Task: estimate the PBE0 result for rhombohedral Al4 As3 P1 (R3m).
Answer: calculated minimum direct energy gap 3.559 eV

Q: What does PBE+D3(BJ) give for hexagonal gallium(II) sulfide?
A: The calculated minimum direct energy gap is 1.630 eV.
In experiments on it, the smallest direct gap is 3.05 eV.

Q: What does PBE+D4 give for cubic Mg1 O4 Zn3 (P-43m) (+1.5% uniaxial strain along [001])?
A: The calculated minimum direct energy gap is 1.217 eV.
When Mg0.25Zn0.75O (alloy, wurtzite, P63mc) is measured, the band gap is 3.8 eV (film, 300 K, optical absorption).

Task: estimate the HSE06@PBE result for trigonal Al4 S1 Se3 (P3m1).
Answer: calculated minimum direct energy gap 3.084 eV

Task: estimate the GW (G0W0@PBE) result for tetragonal Al1 Ga2 N3 (I-4m2).
Answer: calculated minimum direct energy gap 3.567 eV
Experiment gives Al1 Ga2 N3 (alloy, P63mc) a band gap of 4.09 eV (film, photoluminescence peak).

Task: estimate the r²SCANh result for cubic F6 K1 Na1 Ti1 (F-43m).
Answer: calculated minimum direct energy gap 6.403 eV

Q: What does HSE06@PBE give for 1T-tin diselenide (P-3m1) (+2% biaxial strain in the (0001) plane, other dimensions held)?
A: The calculated minimum direct energy gap is 1.105 eV.
Experiment gives unstrained SnSe2 (CdI2 type, P-3m1) a smallest direct gap of 1.97 eV (single crystal, 77 K, allowed direct transitions, optical absorption edge).

Q: What does LAK give for LiTaS3 (Amm2)?
A: The calculated minimum direct energy gap is 1.706 eV.

Q: What does WC give for half-Heusler ScPtSb (F-43m)?
A: The calculated minimum direct energy gap is 0.943 eV.

Q: What does r2SCAN meta-GGA give for orthorhombic La1 Na1 O6 Zr2 (Amm2)?
A: The calculated minimum direct energy gap is 4.216 eV.

Task: estimate the TPSS result for rhombohedral barium titanate (R3m) (+1.5% uniaxial strain along [0001]).
Answer: calculated minimum direct energy gap 2.794 eV
As measured, unstrained BaTiO3 (tetragonal, P4mm) has a smallest direct gap of 3.05 eV (single crystal, 298 K, from k^2 extrapolation, optical absorption edge).

Task: estimate the HSE06 hybrid DFT result for trigonal Cu2 Ga1 In1 O4 (P-3m1) (at 3 GPa).
Answer: calculated minimum direct energy gap 3.109 eV

Task: estimate the HSE06 hybrid DFT result for orthorhombic BaF2 (Pnma).
Answer: calculated minimum direct energy gap 9.188 eV
In experiments on BaF2 (Fm-3m), the smallest direct gap is 11.0 eV (far-UV reflectance).

Task: estimate the HSE06@PBE result for tetragonal Al2 As1 P1 (P-4m2) (+2.4% biaxial strain in the (001) plane).
Answer: calculated minimum direct energy gap 1.948 eV

Q: What does HSE06@PBE give for MgBrI (P3m1) (-1.6% uniaxial strain along [11-20])?
A: The calculated minimum direct energy gap is 4.112 eV.

Task: estimate the AM05 result for MgZnSe2 (P63mc) (+1.2% biaxial strain in the (0001) plane).
Answer: calculated minimum direct energy gap 1.870 eV

Q: What does PBE0 give for orthorhombic cadmium hafnate (CdHfO<sub>3</sub>) (Pnma)?
A: The calculated minimum direct energy gap is 4.918 eV.

Task: estimate the PBE0 result for Hg4SSe2Te (P3m1) (on the lattice of Cd4SSe2Te) (remark: doubtful: the k-mesh, or the interpolation on it, may be too coarse).
Answer: calculated minimum direct energy gap 0.709 eV

Q: What does r2SCAN meta-GGA give for trigonal As1 Ga3 Sb2 (P3m1) (+1.5% biaxial strain in the (0001) plane) (remark: doubtful: the gap is so narrow that the bands may be crossed or inverted)?
A: The calculated minimum direct energy gap is 0.020 eV.

Task: estimate the PW91 result for B4 zinc oxide.
Answer: calculated minimum direct energy gap 0.771 eV
As measured, it has a band gap of 3.4 eV (298 K).

Task: estimate the HSE06 hybrid DFT result for monoclinic Nb1 O10 Ta2 V1 (Pm) (at 4.5 GPa).
Answer: calculated minimum direct energy gap 3.075 eV

Q: What does GGA-PBEsol give for tetragonal O8 Ti1 Zr3 (P-4m2)?
A: The calculated minimum direct energy gap is 2.277 eV.

Q: What does GGA-PBE give for cubic perovskite lead zirconate?
A: The calculated minimum direct energy gap is 2.446 eV.

Task: estimate the WC result for Li6PbO5 (I4mm).
Answer: calculated minimum direct energy gap 1.512 eV

Q: What does PBEsol0 give for monoclinic Ga6 Se7 (P2<sub>1</sub>/m) (at 2 GPa) (remark: doubtful)?
A: The calculated minimum direct energy gap is 1.096 eV.

Task: estimate the HSEsol result for a two-dimensional structure of Mo3 O12 W1.
Answer: calculated minimum direct energy gap 1.916 eV

Task: estimate the PBEsol+U result for orthorhombic Hg1 Mg1 Te3 Zn1 (Imm2) (+2% uniaxial strain along [010]).
Answer: calculated minimum direct energy gap 0.697 eV

Q: What does HSE06@PBE give for orthorhombic Ga6 N1 P5 (C222) (-1.2% biaxial strain in the (001) plane)?
A: The calculated minimum direct energy gap is 1.526 eV.

Task: estimate the GGA-PBEsol result for trigonal Al1 As4 In3 (P3m1) (remark: doubtful: the gap is so narrow that the bands may be crossed or inverted).
Answer: calculated minimum direct energy gap 0.029 eV

Q: What does r2SCAN meta-GGA give for hexagonal Cd2 Mg1 S3 (P6<sub>3</sub>mc) (+1% biaxial strain in the (10-10) plane)?
A: The calculated minimum direct energy gap is 2.049 eV.

Q: What does revPBE+D3(BJ) give for GaAlAs2 (Cm) (-1.5% uniaxial strain along [100])?
A: The calculated minimum direct energy gap is 1.295 eV.

Task: estimate the DFT-LDA result for LiBiZr2Se6 (Pmm2) (at 1 GPa).
Answer: calculated minimum direct energy gap 0.815 eV